Crystal & Symmetry & Case & experimental value & Theory & Calculated Eg [eV] \\
\hline
monoclinic MoSnS3Se & C2/m & - & - & DFT-LDA & 0.00 \\
tetragonal SnCdO2Br2 & P4mm & - & - & SCAN & 0.00 \\
hexagonal SnFe3 & P63/mmc & +1% strain along [1-100], no Poisson relaxation & - & HSE & 0.00 \\
monoclinic BiS2 (bismuth disulfide) & C2/m & uniaxial strain ∥ [001]: +1.6% & unstrained BiS2 (C2/m): optical gap = 1.1 eV (at an unstated temperature, by UV-Vis-NIR spectroscopy) & r2SCAN+D3(BJ) & 1.37 \\
monoclinic C5H13O3P & P21/c & under 1 GPa pressure & - & r2SCAN+rVV10 & 5.68 \\
Ni2ZrTi & C2/m & at 7.5 GPa & - & HSE & 0.00 \\
tetragonal Cu2SrSe4 & I41/a & +2.4% (001) biaxial strain & - & GGA-PBEsol & 0.00 \\
orthorhombic ordered Sn0.5Ge0.5 & Amm2 & -1.5% strain along [100], no Poisson relaxation & - & DFT-LDA & 0.00 \\
orthorhombic PdTiGe & Pnma & - & - & HSE & 0.00 \\
cubic SrSiO3 (strontium metasilicate) & Pm-3m & - & - & HSE & 4.76 \\
tetragonal GaSrBa2O & P4/mmm & - & - & r²SCAN & 0.00 \\
hexagonal TlBr2I & P63/mmc & - & - & HSE & 2.81 \\